Relaxed structures from a DFT study of interstitial O in PbS (Fm-3m)

They can include metastable forms and reference structures, such as a clean host or a free molecule. Learned potentials proposed many of the starting structures, and made any amorphous part.

A periodic cell (OPb27S27), relaxed in HSE06:
55
Lattice="8.9129 0 -8.9129 0 8.9129 -8.9129 8.9129 8.9129 0" pbc="T T T"
O 12.591 11.473 -15.628
S 8.849 8.898 -14.898
S 14.802 14.85 -14.908
Pb 14.855 17.81 -14.863
Pb 8.926 5.963 -14.847
S 11.566 12.116 -14.537
S 8.874 5.95 -11.911
Pb 11.905 5.957 -11.869
Pb 2.984 8.902 -11.887
S 5.931 8.887 -11.916
Pb 8.926 8.912 -11.883
S 11.877 8.909 -11.868
Pb 5.973 11.879 -11.916
S 8.873 11.892 -11.883
S 14.814 11.855 -11.914
Pb 8.938 14.841 -11.883
Pb 14.873 14.836 -11.889
S 11.837 14.893 -11.906
Pb 11.942 11.838 -11.714
S 5.926 5.937 -8.964
S 6.02 11.872 -8.994
Pb 8.928 11.879 -8.951
S 8.939 2.949 -8.899
Pb 8.947 5.923 -8.897
S 11.872 5.934 -8.93
Pb 2.993 5.964 -8.892
S 2.957 8.865 -8.947
Pb 5.981 8.877 -8.939
S 8.9 8.894 -8.949
Pb 11.905 8.896 -8.903
S 14.842 8.9 -8.946
Pb 14.863 11.875 -8.925
S 8.895 14.846 -8.942
Pb 5.977 14.862 -8.923
Pb 8.926 17.811 -8.926
S 11.922 11.861 -8.835
Pb 8.732 2.935 -6
S 5.835 2.959 -5.983
S 8.861 5.965 -5.967
S 2.929 6.125 -5.973
Pb 2.992 8.928 -5.955
S 5.926 8.872 -5.972
Pb 6.031 11.853 -6.042
Pb 5.95 5.962 -5.934
Pb 11.894 6.046 -5.913
Pb 8.922 8.905 -5.942
S 11.845 9.011 -5.95
S 8.907 11.885 -5.936
Pb 11.873 11.881 -5.942
S 2.929 2.985 -3.014
S 5.901 5.931 -3.015
Pb 5.964 8.9 -2.971
S 8.893 8.915 -3.001
Pb 8.925 11.876 -2.995
Pb 3.047 2.942 -0.128

A periodic cell (OPb27S27, charge -2), relaxed in HSE06:
55
Lattice="8.9129 0 -8.9129 0 8.9129 -8.9129 8.9129 8.9129 0" pbc="T T T"
S 11.708 11.704 -15.033
S 15.029 15.049 -15.03
S 8.921 8.907 -14.859
Pb 14.706 12.053 -14.704
Pb 12.042 14.687 -14.698
O 13.368 13.356 -13.368
Pb 12.031 12.052 -12.027
Pb 14.701 14.684 -12.036
S 8.919 5.931 -11.883
Pb 11.873 5.958 -11.873
S 5.924 8.91 -11.903
Pb 8.912 8.909 -11.894
S 11.884 8.929 -11.886
Pb 5.961 11.865 -11.866
S 8.89 11.87 -11.89
S 15.034 11.703 -11.708
S 11.708 15.051 -11.711
Pb 5.941 2.97 -8.872
S 8.914 2.955 -8.915
Pb 2.975 5.941 -8.866
S 5.943 5.931 -8.908
Pb 8.914 5.932 -8.912
S 11.878 5.935 -8.923
S 2.969 8.908 -8.906
Pb 5.933 8.908 -8.914
S 8.913 8.905 -8.914
Pb 11.893 8.91 -8.913
S 14.856 8.905 -8.923
S 5.939 11.869 -8.939
Pb 8.913 11.882 -8.911
S 11.889 11.873 -8.888
S 8.911 14.849 -8.915
Pb 8.912 17.818 -8.914
Pb 5.954 5.958 -5.952
Pb 11.867 11.865 -5.96
Pb 5.937 0.051 -5.939
S 5.93 3.004 -5.931
Pb 8.875 2.971 -5.94
Pb 0.047 5.941 -5.938
S 2.988 5.922 -5.925
S 8.903 5.933 -5.948
Pb 2.979 8.876 -5.937
S 5.941 8.928 -5.944
Pb 8.914 8.909 -5.933
S 11.902 8.915 -5.926
S 8.94 11.872 -5.941
Pb 2.976 0.052 -2.975
Pb 0.042 2.97 -2.971
S 2.985 3.005 -2.985
S 5.922 5.92 -2.992
Pb 8.867 5.94 -2.974
Pb 5.935 8.872 -2.977
S 8.904 8.906 -2.971
Pb 2.973 2.97 -0.039
Pb 5.939 5.941 -0.046

A periodic cell (OPb27S27), relaxed in DD-RSH-CAM:
55
Lattice="8.9129 0 -8.9129 0 8.9129 -8.9129 8.9129 8.9129 0" pbc="T T T"
O 12.59 11.501 -15.627
S 8.848 8.888 -14.898
Pb 11.897 8.941 -14.859
S 14.802 14.848 -14.908
Pb 14.858 17.805 -14.86
Pb 8.923 5.956 -14.848
S 11.578 12.125 -14.546
S 8.874 5.95 -11.915
Pb 11.902 5.954 -11.865
Pb 2.985 8.904 -11.878
S 5.93 8.884 -11.917
Pb 8.929 8.912 -11.885
S 11.879 8.899 -11.864
Pb 5.974 11.877 -11.915
S 8.875 11.892 -11.883
S 14.808 11.854 -11.918
Pb 8.94 14.84 -11.884
Pb 14.873 14.834 -11.889
S 11.836 14.892 -11.905
Pb 11.94 11.837 -11.718
S 5.931 5.941 -8.963
S 8.901 8.892 -8.951
S 6.01 11.871 -8.994
S 8.943 2.948 -8.901
Pb 8.951 5.921 -8.898
S 11.874 5.927 -8.929
Pb 2.995 5.963 -8.892
S 2.958 8.868 -8.945
Pb 5.977 8.879 -8.937
Pb 11.906 8.891 -8.905
S 14.843 8.9 -8.944
Pb 8.927 11.88 -8.948
Pb 14.867 11.878 -8.932
S 8.896 14.848 -8.942
Pb 5.973 14.858 -8.917
Pb 8.933 17.813 -8.924
S 11.916 11.863 -8.839
Pb 8.747 2.932 -5.996
S 5.845 2.955 -5.984
S 8.859 5.963 -5.963
S 2.931 6.135 -5.974
S 5.919 8.871 -5.977
Pb 6.034 11.849 -6.04
Pb 5.948 5.959 -5.934
Pb 11.893 6.049 -5.914
Pb 8.913 8.909 -5.941
S 11.84 9.011 -5.947
S 8.899 11.881 -5.941
Pb 11.87 11.89 -5.943
S 2.926 2.981 -3.013
S 5.902 5.931 -3.013
Pb 5.964 8.905 -2.976
S 8.896 8.913 -3.003
Pb 8.92 11.876 -2.994
Pb 3.049 2.936 -0.132

A periodic cell (OPb27S27, charge -2), relaxed in DD-RSH-CAM:
55
Lattice="8.9129 0 -8.9129 0 8.9129 -8.9129 8.9129 8.9129 0" pbc="T T T"
S 11.709 11.704 -15.031
S 15.028 15.052 -15.029
S 8.922 8.907 -14.86
Pb 14.699 12.061 -14.696
Pb 12.05 14.679 -14.689
O 13.368 13.356 -13.368
Pb 12.039 12.06 -12.034
Pb 14.692 14.676 -12.044
S 8.916 5.932 -11.882
Pb 11.872 5.96 -11.872
S 5.923 8.906 -11.905
Pb 8.912 8.909 -11.894
S 11.884 8.935 -11.886
Pb 5.962 11.863 -11.865
S 8.892 11.868 -11.889
S 15.033 11.702 -11.709
S 11.71 15.054 -11.712
Pb 5.94 2.97 -8.871
S 8.914 2.954 -8.915
Pb 2.977 5.94 -8.865
S 5.945 5.932 -8.91
Pb 8.914 5.933 -8.912
S 11.877 5.936 -8.92
S 2.968 8.909 -8.905
Pb 5.933 8.907 -8.915
S 8.913 8.905 -8.914
Pb 11.892 8.91 -8.912
S 14.856 8.906 -8.924
S 5.939 11.866 -8.937
Pb 8.914 11.881 -8.911
S 11.888 11.871 -8.889
S 8.911 14.85 -8.915
Pb 8.912 17.817 -8.915
Pb 5.955 5.96 -5.953
Pb 11.865 11.863 -5.961
Pb 5.936 0.054 -5.939
S 5.929 3.006 -5.93
Pb 8.874 2.972 -5.939
Pb 0.048 5.939 -5.937
S 2.988 5.921 -5.925
S 8.906 5.934 -5.949
Pb 2.98 8.873 -5.935
S 5.941 8.933 -5.943
Pb 8.915 8.909 -5.933
S 11.903 8.911 -5.924
S 8.938 11.87 -5.941
Pb 2.976 0.056 -2.975
Pb 0.043 2.971 -2.972
S 2.986 3.007 -2.986
S 5.922 5.919 -2.992
Pb 8.866 5.939 -2.975
Pb 5.934 8.869 -2.978
S 8.903 8.906 -2.971
Pb 2.974 2.97 -0.04
Pb 5.937 5.94 -0.047
